Simulation summary

| Formula | Space group | System | Method | Remark | Result | measured |
|---|---|---|---|---|---|---|
| In2CuGeO5 | P3m1 | - | rev-vdW-DF2 | doubtful: the cells may be in different spin or electronic states, so their differences needn't come from the stated change | D(E) averaged from about 0.2 eV below to about 0.2 eV above E_F 0.425 states/eV per atom | - |
| WSbBi | I4/mmm | +1.6% axial strain in the [001] direction | rev-vdW-DF2 | - | D(E) averaged from about 0.2 eV below to about 0.2 eV above E_F 0.468 states/eV per atom; strain energy 0.470 meV atom⁻¹; σ (uniaxial, tension positive) 0.697 GPa | - |
| W2Co3Ag3 | Amm2 | [100], [001] shear strain component = +1.5% | LDA | - | D(E) averaged from about 0.2 eV below to about 0.2 eV above E_F 1.027 states/eV per atom | - |
| Sc2Ag | I4/mmm | constrained to the Sc2Zn lattice | AM05 | - | D(E) averaged from about 0.2 eV below to about 0.2 eV above E_F 1.887 states/eV per atom; ⟨v_F⟩ 1.911 10⁵ m/s | - |
| LaZrPt2Ge2 | P-3m1 | - | r2SCAN | - | D(E) averaged from about 0.2 eV below to about 0.2 eV above E_F 0.438 states/eV per atom | - |
| AgTi7 | Fm-3m | - | PBEsol | doubtful: the average over energy may be far from the value at the Fermi level itself, and can even change the other way | D(E) averaged from about 0.2 eV below to about 0.2 eV above E_F 1.857 states/eV per atom | - |
| NbCo3B2 | P6/mmm | - | TASK | - | D(E) averaged from about 0.2 eV below to about 0.2 eV above E_F 0.465 states/eV per atom | - |
| Sc4Ag2CuAl | R-3m | - | HSE06 | - | D(E) averaged from about 0.2 eV below to about 0.2 eV above E_F 0.577 states/eV per atom; G_H 39.74 GPa; VRH Young's modulus 103.1 GPa; elastic stiffness coefficient c11 148.4 GPa; elastic stiffness coefficient c12 63.17 GPa; elastic stiffness coefficient c13 43.62 GPa | - |
| Ag2TlFeS4 | I-4 | - | OFR2 | - | D(E) averaged from about 0.2 eV below to about 0.2 eV above E_F 0.340 states/eV per atom; spin polarization near E_F 0.90 %; maximum atom-resolved spin moment 3.418 μB | - |
| Nb2CSe2 | R-3m | +2% (0001) biaxial strain | optB88-vdW | doubtful: the average over energy may be far from the value at the Fermi level itself, and can even change the other way | D(E) averaged from about 0.2 eV below to about 0.2 eV above E_F 0.260 states/eV per atom | - |
| Mo3W3Si2 | R32 | +2% (0001) biaxial strain | optB88-vdW | - | D(E) averaged from about 0.2 eV below to about 0.2 eV above E_F 0.472 states/eV per atom | - |
| TaB2 | P6/mmm | constrained to the CrB2 lattice | LDA | - | D(E) averaged from about 0.2 eV below to about 0.2 eV above E_F 0.207 states/eV per atom; ⟨v_F⟩ 11.90 10⁵ m/s | - |
| Pd5Sn | C2/m | on the lattice of Au5Sn | r2SCAN | - | D(E) averaged from about 0.2 eV below to about 0.2 eV above E_F 0.690 states/eV per atom | - |
| WMoRu2 | P4/mmm | - | LDA | - | D(E) averaged from about 0.2 eV below to about 0.2 eV above E_F 0.972 states/eV per atom; ⟨v_F⟩ 5.445 10⁵ m/s | - |
| MnAu2 | C2/m | constrained to the MnPd2 lattice | r2SCAN | - | D(E) averaged from about 0.2 eV below to about 0.2 eV above E_F 0.374 states/eV per atom; maximum atom-resolved spin moment 4.069 μB | unstrained MnAu2 (I4/mmm): ordered moment = 3.6 μB (powder, for Mn, 0 K, neutron diffraction) |
| Pd4Co5Ni | P-6m2 | - | MS-B86bl | - | D(E) averaged from about 0.2 eV below to about 0.2 eV above E_F 0.911 states/eV per atom; spin polarization near E_F -63.26 %; maximum atom-resolved spin moment 1.961 μB | - |
| Nb2Mg | I4/mmm | - | optB88-vdW | - | D(E) averaged from about 0.2 eV below to about 0.2 eV above E_F 1.206 states/eV per atom; ⟨v_F⟩ 3.053 10⁵ m/s | - |
| W2IrPtNi2 | P4mm | - | PBEsol | doubtful | D(E) averaged from about 0.2 eV below to about 0.2 eV above E_F 0.944 states/eV per atom | - |
| Hg2MgSSe2 | P-3m1 | constrained to the Cd2MgSSe2 lattice | r2SCAN | - | D(E) averaged from about 0.2 eV below to about 0.2 eV above E_F 0.339 states/eV per atom | - |
| ZnWN2 | P63mc | - | PBEsol | - | D(E) averaged from about 0.2 eV below to about 0.2 eV above E_F 0.042 states/eV per atom | - |
| cubic perovskite SrNbO3 | Pm-3m | -0.8% (111) biaxial strain | PBEsol | - | D(E) averaged from about 0.2 eV below to about 0.2 eV above E_F 0.232 states/eV per atom; strain energy 1.450 meV atom⁻¹; average of the two in-plane principal stresses (tension taken as positive) -2.060 GPa | - |
| Ru3Ge | Fm-3m | constrained to the Co3Ge lattice | PBEsol+SOC | - | D(E) averaged from about 0.2 eV below to about 0.2 eV above E_F 1.306 states/eV per atom | - |
| CoGaAl | P42/mmc | +1% axial strain in the [001] direction | LDA (VWN) | - | D(E) averaged from about 0.2 eV below to about 0.2 eV above E_F 0.513 states/eV per atom | - |
| BiTeSe3 | P21/m | under 0.5 GPa | r2SCAN | - | D(E) averaged from about 0.2 eV below to about 0.2 eV above E_F 0.327 states/eV per atom | - |
| Al3Te2Se2 | C2/m | -0.75% (100) biaxial strain | PBEsol+D4 | - | D(E) averaged from about 0.2 eV below to about 0.2 eV above E_F 0.209 states/eV per atom; strain energy 0.917 meV atom⁻¹; average of the two in-plane principal stresses (tension taken as positive) -0.895 GPa | - |
| PdPtB | P2/m | +2.25% (001) biaxial strain | r2SCAN | - | D(E) averaged from about 0.2 eV below to about 0.2 eV above E_F 0.272 states/eV per atom; strain energy 6.799 meV atom⁻¹; average of the two in-plane principal stresses (tension taken as positive) 3.325 GPa | - |
| NbSn2S5Se | P3m1 | -2.25% uniaxial strain along [11-20] | LDA | - | D(E) averaged from about 0.2 eV below to about 0.2 eV above E_F 0.272 states/eV per atom | - |
| Ti6HfAl | P-6m2 | - | PBEsol | - | D(E) averaged from about 0.2 eV below to about 0.2 eV above E_F 0.902 states/eV per atom | - |
| Na5CuN2 | I4/mmm | +1% axial strain in the [001] direction | PBEsol | - | D(E) averaged from about 0.2 eV below to about 0.2 eV above E_F 0.431 states/eV per atom; strain energy 0.649 meV atom⁻¹; σ (uniaxial, tension positive) 1.057 GPa | - |
| VZnCd2Pb3 | C2/m | constrained to the VZnCd2Ga3 lattice | r2SCAN | - | D(E) averaged from about 0.2 eV below to about 0.2 eV above E_F 0.519 states/eV per atom; spin polarization near E_F 39.86 %; maximum atom-resolved spin moment 1.948 μB | - |
| CoNi2Ga | P4/mmm | -2% (001) biaxial strain | PBEsol | - | D(E) averaged from about 0.2 eV below to about 0.2 eV above E_F 1.055 states/eV per atom; ⟨v_F⟩ 2.166 10⁵ m/s; spin polarization near E_F -56.97 %; maximum atom-resolved spin moment 1.121 μB; strain energy 6.599 meV atom⁻¹; average of the two in-plane principal stresses (tension taken as positive) -5.248 GPa | - |
| AgCu5P | P4/mmm | - | vdW-DF2 | - | D(E) averaged from about 0.2 eV below to about 0.2 eV above E_F 0.349 states/eV per atom | - |